ZrSi (zirconium monosilicide) (Cmcm, No. 63) was studied in DFT (PBEsol), where its volume equals 20.0 Å³/atom. Measurements on it find a volume of 17.49 Å³/atom (diffraction).
Within vdW-DF-C09, HfS2 (hafnium(IV) sulfide) (R-3m, No. 166) (+0.5% uniaxial strain along [0001]) is found to have a volume of 22.0 Å³/atom.
Zn5NiO6 (C2/m, No. 12) was studied in PET-OMat-S (machine-learned potential), where its volume equals 10.1 Å³/atom.
Within DFT (PBEsol), CoIrGe2 (Pmc21, No. 26) is found to have a volume of 13.8 Å³/atom.
Within DFT (PBEsol), Ge11C5 (P3m1, No. 156) is found to have a volume of 17.1 Å³/atom.
Within PET-OMat-S (machine-learned potential), HgMg3Se3Te (P3m1, No. 156) is found to have a volume of 29.4 Å³/atom.
Within r2SCAN+SOC, MgCd2BeSSe3 (Pm, No. 6) is found to have a volume of 24.2 Å³/atom.
antifluorite Rb2O (Fm-3m) was studied in PET-MAD-S 1.6+D3(BJ) (machine-learned potential), where its volume equals 25.1 Å³/atom. In the lab, it shows a volume of 25.52 Å³/atom (diffraction).
CdSn3O4 (Amm2) was studied in rVV10, where its volume equals 18.3 Å³/atom.
Pd4PtAg4 (I4/mmm, No. 139) (-2% uniaxial strain along [001]) was studied in EAM (force field), where its volume equals 15.5 Å³/atom.
Within SOGGA, Ta3TiC4 (Pmmm) is found to have a volume of 10.7 Å³/atom.
Within SOGGA11, BaCrF6 (R-3m) (at 4 GPa) is found to have a volume of 16.1 Å³/atom. In the lab, BaCrF6 (R-3m) at ambient pressure shows a volume of 13.83 Å³/atom (diffraction).
Within vdW-DF3-opt2, α-plumbic oxide (Pbcn, No. 60) (+0.5% uniaxial strain along [100]) is found to have a volume of 13.9 Å³/atom. When unstrained PbO2 (Pbcn) is measured, the volume is 13.49 Å³/atom (diffraction).
Pb3ZnSTe2Se (Pm, No. 6) (-1.2% uniaxial strain along [001]) was studied in HSE06 hybrid DFT, where its volume equals 31.3 Å³/atom.
V2MoCr (Fm-3m, No. 225) (-0.75% uniaxial strain along [110]) was studied in HSE06 hybrid DFT, where its volume equals 13.0 Å³/atom.
Within DFT (PBEsol), hcp Ag (P63/mmc) (+1% biaxial strain in the (11-20) plane) is found to have a volume of 16.9 Å³/atom. In experiments on unstrained Ag (P63/mmc), the volume is 17.81 Å³/atom (diffraction).
InGeGaTe3 (I4mm, No. 107) (-1% biaxial strain in the (100) plane) was studied in r2SCAN meta-GGA, where its volume equals 27.8 Å³/atom.
NaGdSe2 (R-3m) was studied in mBEEF, where its volume equals 26.1 Å³/atom.
Within r2SCAN meta-GGA, gamma′-Co3Al is found to have a volume of 11.5 Å³/atom.
Be2SnSiAs4 (I-4) (+0.8% biaxial strain in the (110) plane) was studied in HISS, where its volume equals 20.5 Å³/atom.
Ga2Al4P3Sb3 (P-4m2, No. 115) was studied in AM05, where its volume equals 24.5 Å³/atom.
Pb2GeSiO8 (C2/m, No. 12) was studied in HSE06 hybrid DFT, where its volume equals 11.0 Å³/atom.
Within r2SCAN meta-GGA, Ag9Pt (P4/mmm, No. 123) is found to have a volume of 17.0 Å³/atom.
Ca2LaAlN (P4/mmm) was studied in DFT (PBEsol), where its volume equals 23.6 Å³/atom.
Sr3Ti2PbO9 (P-3m1) was studied in MACE-MPA-0 (machine-learned potential), where its volume equals 13.3 Å³/atom.
W2Ni (I4/mcm, No. 140) was studied in MS-PBEl, where its volume equals 13.9 Å³/atom.
4H-zinc monosulfide (-1.2% uniaxial strain along [11-20]) was studied in vdW-DF3-opt2, where its volume equals 19.5 Å³/atom. As measured, unstrained ZnS (4-layer polytype, P63mc) has a volume of 19.81 Å³/atom (diffraction).
Within DFT (PBEsol), LiNbIrIn (F-43m) is found to have a volume of 15.5 Å³/atom.
Within AM05, SrScPt2Zn (F222) is found to have a volume of 20.7 Å³/atom.
MgTe (P4/nmm) was studied in HSE06+D3, where its volume equals 31.2 Å³/atom. Experiment gives MgTe (P63mc) a volume of 33.00 Å³/atom (diffraction).
Within N12, ordered BaSe0.5Te0.5 (P4/mmm, No. 123) is found to have a volume of 39.4 Å³/atom.
Within r2SCAN meta-GGA, B3 zinc monoxide (+4.5% uniaxial strain along [001]) is found to have a volume of 11.9 Å³/atom. Experimentally, unstrained ZnO (P63mc) has a volume of 11.90 Å³/atom (293 K, diffraction).